Calculated properties

Formula, Symmetry, Case, Method, Remark, Highest-frequency Γ mode without LO–TO splitting [1/cm], lab value
B2 PdAl, Pm-3m, -, HISS, without LO-TO splitting, 233, -
MgCN₂, #62, -, PBEsol, without LO-TO splitting, 2137, -
NaK₂Cl₃, #139, -, r2SCAN, without LO-TO splitting, 191, -
L12 TiPd₃, -, +1.5% [111] uniaxial strain, MEAM (force field), without LO-TO splitting, 261, -
Y₂ScAlN₄, #47, -, MACE-MPA-0+D3(BJ) (machine-learned potential), without LO-TO splitting, 664, -
Ba3Au2Zn2As4, P-3m1, +3% uniaxial strain along [1-100], SevenNet-l3i5 (machine-learned potential), without LO-TO splitting, 172, -
In₄Sb₃Bi, #215, "+4.5% biaxial strain parallel to (001), zero out-of-plane strain", BEEF-vdW, without LO-TO splitting, 133, -
Y₂ScInN₄, #65, at p = 2 GPa, PBEsol, without LO-TO splitting, 624, -
MnCo2Al, Fm-3m, +1.6% biaxial strain in the (001) plane, MACE-MPA-0 (machine-learned potential), without LO-TO splitting, 321, -
MAX-phase Ti₂AlN, -, "(0001) biaxial strain, ε = -0.5%", PBEsol, without LO-TO splitting, 624, -
Sn₃Se₄Te₂, #164, -, LDA, without LO-TO splitting, 227, -
K2NiF4-type Rb₂MgF₄, #139, +1% [100] uniaxial strain, HSE06, without LO-TO splitting, 422, -
Cd₃ZnS₃Te, #6, "+1% biaxial strain parallel to (010), zero out-of-plane strain", PBEsol, without LO-TO splitting, 292, -
ZnMoN₂, #186, "(101̄0) biaxial strain, ε = +2%", r2SCAN, without LO-TO splitting, 814, -
MgHg₂Zn₅S₈, #156, -, r2SCAN, without LO-TO splitting, 403, -
C40 TaGe₂, -, -, HSE06, without LO-TO splitting, 256, -
SrS₄, #15, -, PBEsol, without LO-TO splitting, 533, -
Hf₂PdSi₂, #71, at p = 4.5 GPa, PET-OMat-S (machine-learned potential), without LO-TO splitting, 455, -
Ni2Al, Cmc21, at 5 GPa, r2SCAN, without LO-TO splitting, 387, -
Na₂Li₂BaP₂, #166, -, HSE06, without LO-TO splitting, 355, -
Hf₂PtNiGe₂, #160, -, r2SCAN, without LO-TO splitting, 245, -
Ta2CuPdAl2, C2/m, -, HSE06, without LO-TO splitting, 485, -
CuPd₂Sn, #225, -, PBEsol+D3(BJ)-ATM, without LO-TO splitting, 195, -
Sc₄Au₃In, #166, "(101̄0) biaxial strain, ε = -1%", r2SCAN, without LO-TO splitting, 222, -
AgCuAl2O4, P-6m2, -1.2% biaxial strain in the (0001) plane, r2SCAN, without LO-TO splitting, 850, -
CaMg₅Bi₄, #164, -, PET-MAD-S 1.6 (machine-learned potential), without LO-TO splitting, 231, -
BaGa₂Sb, #99, -, PBEsol, without LO-TO splitting, 167, -
ordered Cd₀.₂₅Hg₀.₇₅Te, #38, "+1.8% shear, axes [001] and [100]", PBEsol, without LO-TO splitting, 145, -
Ag₅H₄F, #166, -, PBEsol, without LO-TO splitting, 688, -
BeSe, #129, +1% [100] uniaxial strain, rVV10, without LO-TO splitting, 586, "BeSe (F-43m): highest zone-centre phonon 501 cm⁻¹ (film, Raman scattering)"
HfNiBi, #216, -, HSE06, without LO-TO splitting, 184, -
YGaF₆, #225, -, PBEsol, without LO-TO splitting, 638, -